- Co8Ru [I4/mmm, #139]: DFT (PBEsol) (remark: doubtful: two programs disagree under PBEsol) total magnetic moment per atom 1.4 μB per atom
- VCo [Pm-3m, #221], ε_[111] = -1.5%, uniaxial: WC total magnetic moment per atom 0.9 μB per atom
- tetrataenite (NiFe), +2.25% strain along the [110] axis, no transverse cell relaxation: DFT (PBEsol) total magnetic moment per atom 1.6 μB per atom; vs lab value: unstrained Fe0.5Ni0.5 (alloy, Fm-3m): saturation moment per atom 1.65 μB (magnetisation)
- Fe2Mn3Pt2Ni [Pmm2, #25]: DFT (PBEsol) total magnetic moment per atom 1.6 μB per atom
- Ru3RhCo6 [P3m1, #156], ε_[1-100] = +3%, uniaxial: DFT (r2SCAN) (remark: doubtful) total magnetic moment per atom 1.1 μB per atom
- HfTiF6 [Fm-3m]: sX-LDA total magnetic moment per atom 0.2 μB per atom
- Mg6MnAs2 [P-62m, #189], ε_[0001] = +1.5%, uniaxial: TPSS total magnetic moment per atom 0.4 μB per atom
- Zr3TaMn8 [R3m, #160], magnetic ordering: ferromagnetic: DFT (r2SCAN) total magnetic moment per atom 0.8 μB per atom